DFT results

* Cs2NaAsBr2Cl4 (space group I4/mmm, No. 139): MACE-MPA-0 (machine-learned potential) Voigt–Reuss–Hill shear modulus 9.85 GPa, VRH Young's modulus 24.45 GPa, maximum zone-centre vibrational frequency of the computational cell 231.3 cm^-1, Poisson's ratio (Hill) 0.242, longitudinal wave speed cL in a polycrystal 2.912 km s⁻¹, transverse acoustic velocity vT in polycrystalline form 1.700 km s⁻¹
* K2Te5 (space group C2/m): DFT-PBEsol Voigt–Reuss–Hill shear modulus 8.52 GPa, VRH Young's modulus 22.45 GPa, Poisson's ratio (Hill) 0.318, longitudinal wave speed cL in a polycrystal 2.600 km s⁻¹, transverse acoustic velocity vT in polycrystalline form 1.343 km s⁻¹, Debye temperature from elastic constants 135.6 K
* TiNbRu4Al2 (space group P4/mmm): PET-OMAD-S (machine-learned potential) Voigt–Reuss–Hill shear modulus 111.8 GPa, VRH Young's modulus 285.8 GPa, elastic constant C11 362.1 GPa, elastic constant C12 149.0 GPa, elastic constant C13 133.0 GPa, elastic constant C33 380.1 GPa
* Sr3Ga3Ge2SbO14 (space group P321, No. 150): DFT-PBEsol Voigt–Reuss–Hill shear modulus 42.29 GPa, VRH Young's modulus 111.5 GPa, elastic constant C11 143.9 GPa, elastic constant C12 73.58 GPa, elastic constant C13 74.09 GPa
* TiNiGe half-Heusler: PET-OMAD-S (machine-learned potential) Voigt–Reuss–Hill shear modulus 82.63 GPa, VRH Young's modulus 209.2 GPa, elastic constant C11 249.9 GPa, elastic constant C12 98.47 GPa, elastic constant C44 87.61 GPa, Poisson's ratio (Hill) 0.266
* cesium lithium tin bromide (CsLiSnBr6) (space group P312, No. 149): MACE-MPA-0+D3(BJ) (machine-learned potential) Voigt–Reuss–Hill shear modulus 4.07 GPa, VRH Young's modulus 10.84 GPa, elastic constant C11 21.42 GPa, elastic constant C12 9.07 GPa, elastic constant C13 6.95 GPa, elastic constant C33 12.04 GPa
* silver chromium indium oxide (Ag2CrInO4) (space group C2/m, No. 12): DFT-PBEsol (remark: not the ground state) Voigt–Reuss–Hill shear modulus 36.96 GPa, VRH Young's modulus 102.0 GPa, maximum zone-centre vibrational frequency of the computational cell 643.1 cm^-1, largest atomic spin magnetic moment 2.536 Bohr magnetons, Poisson's ratio (Hill) 0.379, longitudinal wave speed cL in a polycrystal 5.181 km s⁻¹
* theta-Al2O3 (space group C2/m, No. 12): DFT-PBEsol Voigt–Reuss–Hill shear modulus 102.7 GPa, VRH Young's modulus 261.7 GPa, maximum zone-centre vibrational frequency of the computational cell 819.6 cm^-1, Poisson's ratio (Hill) 0.275, longitudinal wave speed cL in a polycrystal 9.592 km s⁻¹, transverse acoustic velocity vT in polycrystalline form 5.347 km s⁻¹ [measured: Al2O3 (R-3c): longitudinal speed of sound 10.7 km/s (ceramic, elastic shock wave velocity, density 3.92 g/cm3), transverse speed of sound 6.402 km/s (295 K, Voigt-Reuss-Hill average of measured elastic constants); Al2O3 (phase not stated): shear modulus 163 GPa (polycrystal, 298 K), Poisson's ratio 0.22 (ceramic, 99% Al2O3); Al2O3 (α, R-3c): Young's modulus 380 GPa]
* Sb4Te4SeS (space group P2/m, No. 10): DFT (LDA) Voigt–Reuss–Hill shear modulus 24.94 GPa, VRH Young's modulus 62.18 GPa, Poisson's ratio (Hill) 0.247, longitudinal wave speed cL in a polycrystal 3.419 km s⁻¹, transverse acoustic velocity vT in polycrystalline form 1.982 km s⁻¹, Debye temperature from elastic constants 213.2 K
* MgLu3N (space group Pm-3m): PET-OMAD-S (machine-learned potential) Voigt–Reuss–Hill shear modulus 55.38 GPa, VRH Young's modulus 137.2 GPa, elastic constant C11 153.1 GPa, elastic constant C12 54.82 GPa, elastic constant C44 59.97 GPa, Poisson's ratio (Hill) 0.239
* BeZnPbSiAs4 (space group I-4, No. 82): MACE-MPA-0 (machine-learned potential) Voigt–Reuss–Hill shear modulus 23.87 GPa, VRH Young's modulus 63.67 GPa, elastic constant C11 83.12 GPa, elastic constant C12 52.87 GPa, elastic constant C13 52.37 GPa, elastic constant C33 92.98 GPa
* MgHgS2 (space group Cm): DFT-r2SCAN Voigt–Reuss–Hill shear modulus 21.82 GPa, VRH Young's modulus 57.59 GPa, Poisson's ratio (Hill) 0.320, longitudinal wave speed cL in a polycrystal 3.901 km s⁻¹, transverse acoustic velocity vT in polycrystalline form 2.008 km s⁻¹